First-principles data

Task: estimate the r2SCAN result for GaZn<sub>3</sub>Zr<sub>2</sub> in Fmmm.
Answer: volume 17.1 Å³/atom

Q: What does MGGAC give for ScNbO4 in P-4m2 (on the lattice of YNbO4)?
A: The calculated smallest direct gap is 2.526 eV.
As measured, unstrained ScNbO4 (monoclinic wolframite-type, P2/c) has a band gap of 4.8 eV (powder, UV-vis diffuse reflectance).

Q: What does r2SCAN give for Hf<sub>8</sub>Mo in I4/mmm (at the lattice parameters of Ta<sub>8</sub>Mo)?
A: The density of states within about 0.2 eV of the Fermi level is 1.194 states/eV per atom.

Q: What does HISS give for Ba<sub>2</sub>CoNPt in P4/mmm (P = 6 GPa)?
A: The magnetic moment is 0.00 μB/atom.

Q: What does HSE06 give for Nb in Im-3m (+5.4% shear strain between [110] and [001]) (remark: doubtful: the k-mesh, or the interpolation on it, may be too coarse)?
A: The energy relative to the unstrained cell is -2.072 meV/atom and the shear stress is -0.611 GPa.

Q: What does MACE-MPA-0 (machine-learned potential) give for BaMgSr<sub>2</sub>Te<sub>4</sub> in P2/m (remark: without LO-TO splitting)?
A: The highest zone-center phonon is 163 cm-1.

Q: What does HISS give for α-oxygen (O) (+2% strain along the [010] axis, no transverse cell relaxation) (remark: doubtful: a reported test of magnetic order or of stability may not show what is said of it)?
A: The magnetic moment is 1.00 μB/atom.

Task: estimate the SevenNet-0 (machine-learned potential) result for Pb<sub>6</sub>SSe<sub>4</sub>Te in P3m1 ((0001) plane strained biaxially by +2.4%, remaining dimensions unchanged).
Answer: energy relative to the unstrained cell 9.305 meV/atom and mean in-plane stress, positive in tension 1.993 GPa

Task: estimate the PET-MAD-S 1.6 (machine-learned potential) result for InNiPdSn in P4mm (-2.4% uniaxial deformation along [001]).
Answer: volume 17.5 Å³/atom

Q: What does PBEsol give for C<sub>5</sub>Ti<sub>3</sub>WZr in R3m?
A: The formation energy is -0.73 eV/atom.

Task: estimate the PET-OMat-S (machine-learned potential) result for Sn2SSe3 in Pmm2 (remark: doubtful: it includes the strain energy of another functional's geometry).
Answer: formation energy -0.15 eV/atom

Task: estimate the r2SCAN result for Cu<sub>4</sub>PbS<sub>4</sub>Se<sub>2</sub>Sn in Cm (at the lattice parameters of Cu<sub>4</sub>PbGeS<sub>4</sub>Se<sub>2</sub>).
Answer: mean distance to the nearest neighbour 2.316 Å and mean distance from the Sn site to its 4 nearest neighbours 2.502 Å

Q: What does PBEsol+SOC give for Co3Ni in P63/mmc (-0.8% uniaxial strain along [1-100])?
A: The density of states within about 0.2 eV of the Fermi level is 0.680 states/eV per atom, the largest spin moment on one atom is 1.612 μB and the largest orbital moment on one atom, in size is 0.066 μB.

Q: What does WC give for AgCdCsTe<sub>2</sub> in I-4m2?
A: The electron effective mass is 0.14 m_e.

Q: What does HSE06+D3(BJ) give for alpha-O<sub>2</sub>Se?
A: The calculated band gap is 5.02 eV.

Task: estimate the HSE06 result for MnSb<sub>2</sub>Ti in P-3m1 (moments aligned in the same direction).
Answer: magnetic moment 1.12 μB/atom